According to HSE06+D3(BJ), the neutral Cl vacancy (V_Cl) (site 2 of 3) in TiN3Cl3 (space group #2) (28-atom simulation cell) has a calculated energy gap between occupied and unoccupied states of 1.781 eV, a total spin moment ms of the cell of 1 Bohr magnetons and a max. atomic spin moment ms of 0.682 Bohr magnetons. According to HSE06 hybrid DFT, Ni5Ge (100) (space group #12) (slab thickness = 14.7 Å) (remark: doubtful: the run may have ended in a false, metastable or unconverged electronic or spin state) has a mean density of states in a window of roughly ±0.2 eV centred on EF of 0.244 states/eV per atom, a spin polarization around the Fermi energy of -7.24 % and a max. atomic spin moment ms of 0.898 Bohr magnetons. At the r2SCAN meta-GGA level, a neutral Hf-on-Sn antisite in HfZrSn (space group Pnma) (24-atom cell) shows a mean density of states in a window of roughly ±0.4 eV centred on EF of 0.766 states/eV per atom. At the TM level, Ag13In2 (100) (space group #2) (slab thickness = 9.9 Å) (remark: doubtful: it includes the strain energy of another functional's geometry) shows an E_surf of 1.3 J/m2. At the DFT (PBEsol) level, Hf3ZrNi4Ga2Bi2 (space group #5) shows a heat of formation of -0.5 eV/atom. At the DFT-LDA level, SrHN (100) (space group #63) (slab thickness = 12.9 Å) shows a conduction band minimum below the vacuum level of 1.8 eV. According to r2SCAN meta-GGA, Ti5Pd (space group P4/mmm) has a mean density of states in a window of roughly ±0.4 eV centred on EF of 1.193 states/eV per atom. According to SevenNet-l3i5 (machine-learned potential), HfZr2Ga2 (101) (space group #127) (slab thickness = 11.5 Å) has an E_surf of 1.6 J/m2. Experiment gives Zn2TiO4 (P4322) a = 5.993, c = 8.427 Å (powder). According to r2SCAN meta-GGA, zinc orthotitanate (Zn2TiO4) (space group #95) has an a of 6.000 Å and a unit cell dimension c of 8.380 Å. According to r2SCAN meta-GGA, TlCuTiSe3 (space group #11) has a mean bond length at the Tl site for 6-fold coordination of 3.310 Å. At the r2SCAN+SOC level, a two-dimensional crystal of GeSbTe3 shows an electron work function of 4.9 eV. In experiments on AgAlS2 (I-42d), the band gap is 3.19 eV (the energy of the direct band-edge exciton, at 300 K, by thermoreflectance spectroscopy, on a single crystal). At the HSE06 hybrid DFT level, Sn replacing Al (Sn_Al) in silver aluminum sulfide (AgAlS2) (space group #156) (1/9 substitution) shows a calculated max. energy gap near EF of 1.781 eV and a calculated energy gap between occupied and unoccupied states of 0.000 eV.